Computed values

## Sc3S4 in I4/mmm
HSE06 results
calculated band-gap energy: 0.00 eV

## GaAl3In2P6 in P1
HSE06 results
calculated band-gap energy: 2.29 eV

## HgZn3STe3 in Amm2
AM05 results
calculated band-gap energy: 0.15 eV

## LiO2Cl in C2/c
LDA results
calculated band-gap energy: 2.21 eV

## AgAlTe2 in I-42d, +1.6% uniaxial strain along [110]
Hartree-Fock results
calculated band-gap energy: 7.90 eV
experimental value: unstrained AgAlTe2 (chalcopyrite, I-42d): band gap = 2.27 eV (300 K)

## wurtzite CdSe in P63mc
TASK results
calculated band-gap energy: 2.02 eV
experimental value: band gap = 1.7 eV (hexagonal)

## NiPt2Ru3 in P4/mmm, (100)-plane biaxial strain: +0.75%
optB86b-vdW results
calculated band-gap energy: 0.00 eV

## Cu2CaGe2 in I4/mmm
HISS results
calculated band-gap energy: 0.00 eV

## InCu4Ca in F-43m, +0.75% [001] uniaxial strain
HSE06 results
calculated band-gap energy: 0.00 eV

## HgGeS in P3m1, (0001)-plane biaxial strain: +1.2%
r2SCAN+rVV10 results
calculated band-gap energy: 0.67 eV

## Tl3AsSe3 in R3m, pressure: 1 GPa
r²SCAN results
calculated band-gap energy: 0.80 eV
experimental value: Tl3AsSe3 (R3m) at ambient pressure: band gap = 1.3 eV

## ZnCd2S3 in Imm2
LDA results
calculated band-gap energy: 1.10 eV

## AlBN2 in R3m, (0001)-plane biaxial strain: +3%
HSE06 results
calculated band-gap energy: 4.52 eV

## AgCo2Zr2 in Immm, (001)-plane biaxial strain: +1.5%
r²SCAN results
calculated band-gap energy: 0.00 eV

## TaRbF6 in Fm-3m, +2% [001] uniaxial strain
HSE06 results
calculated band-gap energy: 8.79 eV

## MgVO3 in Cmcm, -3% uniaxial strain along [001]
r²SCAN results
calculated band-gap energy: 1.86 eV

## HfK2Cl4Br2 in I4/m
HSE06 results
calculated band-gap energy: 5.04 eV

## marcasite-type FeSe2, (010)-plane biaxial strain: +3%, cell clamped out of plane
HSE06 results
calculated band-gap energy: 1.64 eV
experimental value: unstrained FeSe2 (Pnnm): band gap = 0.9 eV

## InAlBaO4 in P63
TASK results
calculated band-gap energy: 4.27 eV

## SrH2PbO2BrCl in Cm, +1% [100] uniaxial strain
HSE06 results
calculated band-gap energy: 4.40 eV

## Sn2Hf in Cmcm, (001)-plane biaxial strain: -2.25%
LDA results
calculated band-gap energy: 0.00 eV

## Bi2Te2O7 in C2/m, -2% [100] uniaxial strain
HSE06 results
calculated band-gap energy: 3.52 eV

## Si4CGe3 in Amm2
r2SCAN+SOC results
calculated band-gap energy: 0.00 eV

## GaInSe2 in P3m1
HSE06+D3 results
calculated band-gap energy: 1.35 eV

## Mg4Sc3Ag in Im-3m
r²SCAN results
calculated band-gap energy: 0.00 eV

## cubic BaF2 in Fm-3m, -1.6% biaxial strain in the (110) plane
PBEsol results
calculated band-gap energy: 6.79 eV
experimental value: unstrained BaF2 (Fm-3m): band gap = 10.5 eV

## CuSrSF in P4/nmm
r²SCAN results
calculated band-gap energy: 2.04 eV
experimental value: band gap = 3.1 eV

## Cd3Sn2STe4 in R3m
GW (G0W0 from r2SCAN) results
calculated band-gap energy: 0.75 eV

## SnPb2MgTe3S in Pm
optB86b-vdW results
calculated band-gap energy: 0.30 eV

## Al2Se5 in I4/m, +2% [100] uniaxial strain
SOGGA11-X results
calculated band-gap energy: 3.86 eV

## CdI2-type HfS2, (0001)-plane biaxial strain: +1.5%, cell clamped out of plane
mBEEF results
calculated band-gap energy: 1.54 eV
experimental value: unstrained HfS2 (P-3m1): band gap = 1.7 eV

## Al6PAs5 in P-4m2, pressure: 3 GPa
PBEsol+D3 results
calculated band-gap energy: 1.19 eV